[optB88-vdW] FeSi-type AlPt (remark: doubtful): density of electronic states g(E) within roughly 0.4 eV on either side of the Fermi level = 0.168 states/eV per atom
[DFT-PBEsol] B2 CoAl (space group Pm-3m), (110) surface, 6.0 Å film: vacuum work function = 4.90 eV
[DFT-PBEsol] monoclinic SnSi3 (space group P2_1/m): mean bond length at the Sn site for 4-fold coordination = 2.632 Å
[DFT-PBEsol] tetragonal Ni2La3B2N3 (space group I4/mmm): atomic volume = 13.7 Å³ per atom; vs experiment: volume 14.38 Å³/atom (diffraction)
[DFT-PBE] wurtz-stannite MnCu2SiS4: atomic volume = 18.7 Å³ per atom
[DFT-PBEsol] B3 aluminium arsenide, (110) facet, 10.1 Å thick film: electron affinity = 4.56 eV; vs experiment: AlAs (zincblende, F-43m): electron affinity 3.5 eV (298 K)
[RPBE] monoclinic PdNi2CoGe2Si2 (space group Pm): density of electronic states g(E) within roughly 0.4 eV on either side of the Fermi level = 0.341 states/eV per atom
[DFT-r2SCAN] SiSn (space group Imm2), Mg substituting for Si (site 2 of 3), 1 in 15: computed largest eigenvalue gap in the neighborhood of the Fermi level = 0.398 eV, computed energy separation between the highest filled and lowest empty states = 0.000 eV
[DFT (LDA)] tetragonal Hg2CdMg2S5 (space group I-4m2), (100) facet, 6.1 Å thick film (remark: doubtful: the cells may differ in a second way, such as a distortion that only some of them made, so their differences needn't come from the stated change): electron affinity = 4.47 eV
[rev-vdW-DF2] orthorhombic Ti3HfN4 (space group Cmmm), neutral N vacancy (next to 1 Hf and 5 Ti), periodic cell with 32 atoms: density of electronic states g(E) within roughly 0.4 eV on either side of the Fermi level = 0.402 states/eV per atom
[DFT-HSE06] VSnS4 (space group P2/m) (remark: not the ground state): largest single-site spin moment (m_max) = 1.149 μB
[DFT-PBEsol] orthorhombic silicon dioxide (SiO2) (space group Ima2), neutral Si vacancy, periodic cell with 48 atoms: total spin moment per cell = 4 μB, largest single-site spin moment (m_max) = 0.723 μB
[DFT-PBEsol] tetragonal TiNbC2 (space group P4/mmm): lattice parameter along the a axis = 3.100 Å, c = 4.369 Å, mass density = 6.518 g/cm^3, average nearest-neighbour interatomic distance = 2.184 Å, mean bond length at the C site for 6-fold coordination = 2.190 Å
[DFT-PBEsol] La3PTe2 (space group I4/mmm), (110) surface, 12.7 Å film: specific surface energy = 0.50 J m⁻²
[HSE06@PBE] tetragonal GaMg6LiO8 (space group P4/mmm), neutral O vacancy (next to 6 Mg), periodic cell with 32 atoms: computed energy separation between the highest filled and lowest empty states = 1.642 eV
[PET-MAD-S 1.6 (machine-learned potential)] tetragonal Pd2CaAs2 (space group I4/mmm), neutral Pd vacancy, vs. pure elements, 25 atoms/cell: defect formation enthalpy ΔH_f = 0.41 eV
[DFT-HSE06] monoclinic VTaO5 (space group P2_1/m), two-dimensional structure, 2-layer-thick film: electron affinity = 6.33 eV
[WC] Ru3Ir5 (space group Amm2): density of electronic states g(E) within roughly 0.4 eV on either side of the Fermi level = 1.029 states/eV per atom
[DFT-HSE06] monoclinic Bi3SbSeTe5 (space group Cm), (010) facet, 8.6 Å thick film: ionization potential = 4.94 eV
[PW91] trigonal Al2Ga3InN6 (space group P3m1), Ge dopant on a N site (site 3 of 6), site fraction 1/18 (remark: doubtful: the moment doesn't fit the electron count, so bands are partly filled on this k-mesh): total spin moment per cell = 0.625 μB, largest single-site spin moment (m_max) = 0.170 μB
[optB88-vdW] alpha-SnSe (space group Pnma), sheet, 2 layers: electron affinity = 3.74 eV; vs experiment: SnSe (orthorhombic (GeS-type, Pnma)): electron affinity 4.03 eV ((100) face, photoemission plus optical absorption)
[DFT-HSE06] trigonal Cd2STe (space group P3m1), (11-20) facet, 6.5 Å thick film: electron affinity = 3.49 eV
[PET-MAD-S 1.6 (machine-learned potential)] orthorhombic ZnHg2SeTe2 (space group Imm2), (100) facet, 4.4 Å thick film: specific surface energy = 0.20 J m⁻²
[rSCAN] hexagonal FeNi (space group P-6m2), neutral Ni-on-Fe antisite defect, periodic cell with 36 atoms (remark: doubtful): total spin moment per cell = 58.45 μB
[MS2] orthorhombic zinc germanium dinitride, (010) facet, 9.6 Å thick film (remark: doubtful: it includes the strain energy of another functional's geometry): specific surface energy = 1.82 J m⁻²
[DFT-PBE] YAlN2 (space group P3m1), (11-20) surface, 6.9 Å film: electron affinity = 1.94 eV
[PBE+D3(BJ)] VPt2Se6 (space group C2/m) (remark: doubtful: the cell's symmetry or starting geometry may have kept it from a lower structure): density of electronic states g(E) within roughly 0.2 eV on either side of the Fermi level = 0.461 states/eV per atom, spin polarization near the Fermi level = 65.71 %, largest single-site spin moment (m_max) = 1.465 μB
[DFT-PBEsol] SiC (space group Pm): computed E_gap = 0.00 eV; vs experiment: SiC (6H, P63mc): band gap 2.9 eV (300 K, indirect)
[DFT-r2SCAN] tetragonal Pb2Pd (space group I4/mcm), Sn dopant on a Pb site, site fraction 1/16: density of electronic states g(E) within roughly 0.4 eV on either side of the Fermi level = 0.451 states/eV per atom
[PET-OMat-S (machine-learned potential)] monoclinic Al2In3PAs4 (space group Cm), Zn dopant on an Al site (site 2 of 2), site fraction 1/6: energy of substitution = 0.79 eV
[HSE06@PBE] silicon(IV) sulfide (SiS2), Se dopant on a S site in a sheet, site fraction 1/24: electron affinity = 3.41 eV
[DFT-PBEsol] trigonal LiSbTe2 (space group P-3m1), neutral Te vacancy, periodic cell with 36 atoms: computed largest eigenvalue gap in the neighborhood of the Fermi level = 0.540 eV, computed energy separation between the highest filled and lowest empty states = 0.540 eV